Computed values

MgPtAl (P4/nmm) by r2SCAN → formation energy -0.85 eV per atom
YTaON2 (Cc) by r2SCAN → formation energy -2.21 eV per atom
NiSi3As (P-3m1) by r2SCAN → formation energy -0.24 eV per atom
α-BeO by r²SCAN+rVV10 → formation energy -3.02 eV per atom [experimental value: formation enthalpy = -145.4 kcal/mol, or -3.153 eV/atom (α, 298 K)]
monoclinic Na2BeO2 (P21/c, no. 14) by r2SCAN → formation energy -2.08 eV per atom
tetragonal Th2PaSbO5 (P4/nmm, no. 129) by r²SCAN+rVV10 → formation energy -3.58 eV per atom
tetragonal Na2Lu6Pd5Ag2 (I4/mmm, no. 139) by r²SCAN+rVV10 → formation energy -0.65 eV per atom
trigonal TlAc2I2 (P-3m1, no. 164) by rev-vdW-DF2 → formation energy -0.98 eV per atom
cubic BaIrP (P213, no. 198) by PBE → formation energy -0.95 eV per atom
hafnon (HfSiO4) by LDA → formation energy -3.55 eV per atom [experimental value: formation enthalpy = -2050 kJ/mol (powder, 298 K, drop solution calorimetry)]
orthorhombic K5GdO4 (Pmmn, no. 59) by r2SCAN → formation energy -1.85 eV per atom
trigonal Mg2Al2O5 (P-3m1, no. 164) by r2SCAN → formation energy -3.06 eV per atom
tetragonal KNaLi4O3 (I4mm, no. 107) by r2SCAN → formation energy -1.70 eV per atom
monoclinic Ca2La2SnO7 (P21, no. 4) by r2SCAN → formation energy -3.06 eV per atom
AcPt2Pb (Pmma) by r²SCAN+rVV10 → formation energy -0.88 eV per atom
tetragonal ScHfV2Si2 (P4mm, no. 99) by r2SCAN → formation energy -0.71 eV per atom